First-principles data

| compound | symmetry | system | expt. | functional | remark | result |
|---|---|---|---|---|---|---|
| Pb₃S₂Se | P-3m1 | - | - | DFT (LDA) | doubtful | conduction-band effective mass 0.12 m_0 |
| Mn₃NiTi₂O₈ | R-3m | - | - | DFT-PBEsol | not the ground state | mass density 4.862 g cm⁻³; mean nearest-neighbor separation 1.926 angstrom; a 6.030 angstrom; lattice parameter c 14.55 angstrom; mean Ni–neighbor distance (6 nearest neighbors) 2.099 angstrom; mean Mn–neighbor distance (6 nearest neighbors) 2.115 angstrom |
| YAlO₃ (yttrium orthoaluminate) | R-3c | - | - | GW (G0W0@PBE) | - | calculated energy band gap 7.06 eV |
| zinc-blende gallium nitride(110) surface | F-43m | 8.1 Å thick film | GaN (P63mc): electron affinity 4.06 eV (approximate) | DFT-PBEsol | - | conduction band minimum below the vacuum level 4.27 eV |
| HfWO₄(010) surface | Cmmm | 14.0 Å thick film | - | DFT-PBE | - | electronic density of states near the Fermi level (within about 0.2 eV) 0.737 states/eV per atom |
| Y₄Sb₂S₃ | P-6m2 | - | - | SevenNet-l3i5 (machine-learned potential) | - | volume 27.9 Å3/atom |
| CuO | P42/mmc | N substituting for O, 12.5% N | - | WC | - | electronic density of states near the Fermi level (within about 0.4 eV) 0.504 states/eV per atom |
| ScTaAl₂ | Pmn2₁ | - | - | BLYP | - | calculated energy band gap 0.00 eV |
| antiperovskite Ti3InC | Pm-3m | Mg substituting for In, 25% Mg | - | DFT-PBEsol | - | a 4.203 angstrom; mean distance between the dopant and its 12 nearest neighbours 2.976 angstrom; per-atom volume change ΔV/V0 0.246 % |
| ZnCdSSe | Pm | - | - | DFT-PBE | - | volume 24.7 Å3/atom |
| 2H-molybdenum ditelluride | - | - | band gap 0.86 eV (2H, 300 K, near-infrared transmission in diamond anvil cell) | rev-vdW-DF2 | - | calculated widest DOS gap near the Fermi level EF 0.695 eV; calculated gap between the highest occupied and lowest unoccupied levels 0.695 eV |
| Hf₃ZrO₈ | Pmm2 | neutral Hf vacancy (V(Hf)) (site 1 of 2), supercell of 24 atoms | - | DFT-PBEsol | doubtful | total magnetic moment per cell 1.914 μB; largest local spin magnetic moment μ_spin 0.420 μB |
| ZrTaC₂ | P4/mmm | neutral C vacancy (V(C)) (next to 2 Ta and 4 Zr), 32-atom supercell, elemental reference states | - | DFT-PBE | - | E_f 0.94 eV |
| antiperovskite Ca3PbO | Pm-3m | Cd substituting for Pb, 1 in 8 | - | DFT-PBEsol | doubtful | total magnetic moment per cell 0.043 μB |
| InScO₃ | P6₃/mmc | neutral Sc interstitial (Scᵢ), 30-atom supercell, elemental reference states | - | MACE-MPA-0 (machine-learned potential) | - | E_f 0.33 eV |
| Ga₂AlP₂As | P3m1 | neutral Ga interstitial (Gaᵢ), 24-atom supercell, elemental reference states | - | DFT-PBE | doubtful | E_f 3.09 eV |